Simulation summary

Within PBEsol+U+V (U and V by linear response), MgOs2O6 (space group P321) (element: Os) is found to have a largest moment of an atom by PBEsol+U+V of 1.18 μB. Ba2V2Se5 (space group #2) was studied in DFT (r2SCAN) (remark: the magnetic order is undecided), where its largest atomic moment equals 1.98 μB, its magnetisation equals 0.19 T and its lead of parallel spins over the best other order equals 1 meV per magnetic atom. Within r2SCAN+rVV10, tetragonal thallium indium ditelluride is found to have a magnetic moment of 0.00 μB/atom. Na5LiB6O12 (space group C2) was studied in DFT (r2SCAN), where its bulk modulus equals 160 GPa. Within hybrid DFT (HSE06), NaLi3Ga4Te8 (space group #81) is found to have a theoretical band gap of 2.46 eV. Zn3Mo2N4 (space group #186) was studied in DFT (r2SCAN), where its magnetic moment equals 0.00 μB/atom. Within DFT (r2SCAN), K2TlBi2F10 (111) (space group #83) (remark: perhaps lowered by a distortion) is found to have a surface energy of 0.29 J/m2. Within r2SCAN+rVV10, GaSbO3 (space group #148) is found to have a density of 5.43 g/cm³ and a cohesive energy of 4.65 eV/atom. Ga2TiS5 (space group C2/m) was studied in r2SCAN+rVV10, where its formation energy equals -1.04 eV/atom. Within DFT (r2SCAN), anatase-type ZrO2 (space group I41/amd) is found to have a volume of 14.4 Å³/atom. As measured, ZrO2 (P21/c) has a volume of 11.72 Å³/atom (diffraction). Within DFT (r2SCAN), CoNi6Ga (space group #166) is found to have a magnetic moment of 0.64 μB/atom. InMo3N5 (space group P3m1) was studied in DFT (r2SCAN), where its formation energy equals -0.42 eV/atom. Within r2SCAN+U+rVV10, MnRuO3(SO4) (space group P-1) is found to have a magnetic moment of 0.00 μB/atom. Pd6VSe2S6 (space group #146) was studied in DFT (r2SCAN), where its bulk modulus equals 88 GPa. Within DFT (r2SCAN), V4CrRh (space group #51) is found to have a magnetic moment of 0.00 μB/atom. Within r2SCAN+rVV10, Cu3AgPO2 (space group #1) is found to have a volume of 13.2 Å³/atom.